Simulation summary

| formula | space group | system | method | remark | result | measured |
|---|---|---|---|---|---|---|
| zinc-blende SiGe | F-43m | 1 + 1 superlattice | GW (G₀W₀@PBE) | - | theoretical band gap 1.01 eV | Si0.5Ge0.5 (alloy, amorphous): optical gap 1.45 eV (film, hydrogenated a-Si,Ge:H, about 50 at.% Ge, glow discharge, Tauc plot) |
| ordered InP0.5Sb0.5 | R3m, #160 | - | DFT (r2SCAN) | - | volume 30.3 Å³/atom | - |
| BiSbSTe2 | - | sheet | PBE+D3(BJ) | - | formation energy -0.13 eV/atom | - |
| ordered ZnSe0.25S0.25Te0.5 | P3m1, #156 | superlattice with 1/1 periodicity | DFT (PBE) | - | volume 25.5 Å³/atom | - |
| PdAu | P-6m2, #187 | - | AM05 | - | density of states within about 0.4 eV of the Fermi level 0.635 states/eV per atom | - |
| SnS2 | - | two-dimensional structure | hybrid DFT (HSE06) | - | ionization energy 7.36 eV | - |
| InTe | - | two-dimensional structure, 2L, θ = 180°, Te atop Te | r2SCAN+D3(BJ) | - | lattice constant a 4.308 Å; mean distance to the nearest neighbour 2.813 Å; height between the outermost atoms 15.33 Å; spacing of the two layers' centres 9.787 Å | - |
| ZrSnS3Te | P2 | 2 + 2 superlattice | DFT (r2SCAN) | - | hole mass (harmonic mean over directions) 2.538 m_e | - |
| Mg2CdAs2 | P-4m2, #115 | - | DFT (PBEsol) | - | lattice constant a 3.904 Å; lattice constant c 6.985 Å; density 4.849 g/cm³; mean distance to the nearest neighbour 2.687 Å; mean distance from As to its 7 nearest neighbours 2.766 Å | - |
| beta-Mg3As2 | - | - | PET-MAD-S 1.6 (machine-learned potential) | - | formation energy -0.76 eV/atom | Mg3As2 (cubic, Ia-3): formation enthalpy -0.873 eV/atom |
| CoPdNi2Ge2Si2 | Pm, #6 | superlattice with 1/1 periodicity | DFT (PBEsol) | - | mean distance from Pd to its 10 nearest neighbours 2.587 Å; mean distance from Co to its 10 nearest neighbours 2.550 Å | - |
| ordered In0.5Ga0.5S0.5Te0.5 | - | two-dimensional structure, bilayer, 180° twist, S on top of Ga | PBE+D3(BJ) | doubtful | electron affinity 3.71 eV | - |
| CdF2 | - | two-dimensional structure | PBE+D3(BJ) | - | ionization energy 8.85 eV | - |
| ordered Zr0.5Ti0.5Si | Pmn21, #31 | - | DFT (PBE) | - | density of states within about 0.4 eV of the Fermi level 0.367 states/eV per atom | - |
| PtS2 | - | sheet, two layers, parallel, S over a deeper S | HSE06@PBE | - | electron affinity 4.60 eV | - |
| ordered Zn0.5Cd0.5Te | P-4m2, #115 | - | PET-MAD-S 1.6 (machine-learned potential) | - | volume 31.7 Å³/atom | - |
| BiSbSe2Te | - | sheet | r2SCAN+D3(BJ) | - | ionization energy 5.76 eV | - |
| GaSe | - | sheet, two layers, turned 180°, Se over a hollow | HSE06@PBE | - | ionization energy 5.83 eV | - |
| Y2MnNiCo2 | Pmna, #53 | superlattice with 2/2 periodicity | DFT (PBEsol) | - | mean distance from Ni to its 6 nearest neighbours 2.503 Å | - |
| zinc-blende AlAs | F-43m | - | GFN1-xTB (tight binding) | - | Vickers hardness (empirical estimate) 4.141 GPa; longitudinal speed of sound in a polycrystal 5.147 km/s; transverse speed of sound in a polycrystal 2.652 km/s; elastic Debye temperature 317.0 K | Vickers hardness 5 GPa (zincblende), longitudinal speed of sound 5.7 km/s (approximate, derived from GaAs/AlAs superlattice line frequencies with elastic model, along growth axis, Raman folded acoustic phonons), Debye temperature 417 K (cubic, 300 K) |
| WTe2 | - | two-dimensional structure, two monolayers stacked with a 180° twist, tellurium over hollow sites | rev-vdW-DF2 | - | ionization energy 4.96 eV | - |
| Li4ZnFeO4 | P-3m1 | 1 + 1 superlattice | DFT (PBEsol) | doubtful | formation energy -1.59 eV/atom | - |
| NbSiC2 | P63mc, #186 | - | DFT (PBEsol) | - | formation energy 0.13 eV/atom | - |
| ordered Mg0.25Cd0.25Zn0.5O | P-4m2, #115 | superlattice with 2/2 periodicity | DFT (LDA) | - | density 5.549 g/cm³; mean distance to the nearest neighbour 1.981 Å; lattice constant a 3.268 Å; lattice constant c 18.57 Å; mean distance from Mg to its 4 nearest neighbours 1.952 Å; mean distance from Cd to its 4 nearest neighbours 2.164 Å | - |
| Cs2WBr6 | Fm-3m | - | DFT (PBEsol) | - | density 5.251 g/cm³; mean distance to the nearest neighbour 2.788 Å; lattice constant a 10.55 Å; mean distance from Br to its nearest neighbour 2.518 Å | a = 10.733 Å (diffraction) |
| Bi2SeTe2 | - | two-dimensional structure, bilayer, parallel stacking, Te over Te | HSEsol | doubtful | ionization energy 6.11 eV | - |
| MgGeAsP | P-4, #81 | superlattice with 2/2 periodicity | DFT (PBEsol) | - | formation energy -0.26 eV/atom | - |
| Pt3Se4Te2 | - | two-dimensional structure, bilayer, 0° twist, Se atop Te | PBE+D3(BJ) | - | binding energy of the two layers 0.813 J/m² | - |
| alpha-Zr | P63/mmc, #194 | - | DFT (PBEsol) | - | volume 22.5 Å³/atom | volume 23.28 Å³/atom (diffraction) |
| CoZnOSe | P3m1, #156 | - | LDA+U | - | net magnetic moment 0.73 μB/atom | - |
| ordered AlTe0.5Se0.5 | - | two-dimensional structure | PBE+D3(BJ) | doubtful | ionization energy 5.17 eV | - |
| ordered In0.5Ga0.5P0.5As0.5 | Pm, #6 | - | DFT (LDA) | - | volume 23.8 Å³/atom | - |